Computed values

Formula	Symmetry	Case	experiment	Theory	Result
3R-MoS2	R3m	+4.5% shear strain between [11-20] and [0001]	unstrained MoS2 (2H, P63/mmc): hole mass 0.8 m_e (in the basal plane, 20 K, ARPES)	rev-vdW-DF2	direction-averaged hole mass m_h (harmonic mean) 0.749 m0; strain energy 2.015 meV atom⁻¹; tangential stress 0.792 GPa
Zr3Pd2NiAl3	P-62m	+1% uniaxial strain along [11-20]	-	WC+SOC	density of states within about 0.2 eV of the Fermi energy 0.474 states/eV per atom
NbO10Ta3	P1, triclinic	-1.5% strain applied along the [100] axis	-	GGA-PBEsol	strain energy 1.370 meV atom⁻¹; longitudinal stress in uniaxial tension (+) or compression (−) -2.266 GPa
Al4Ba2CuIr	Amm2, orthorhombic	-1.2% equibiaxial strain in (100)	-	r²SCAN	density of states within about 0.2 eV of the Fermi energy 0.487 states/eV per atom; strain energy 2.545 meV atom⁻¹; half-trace of the in-plane stress tensor (compression negative) -1.339 GPa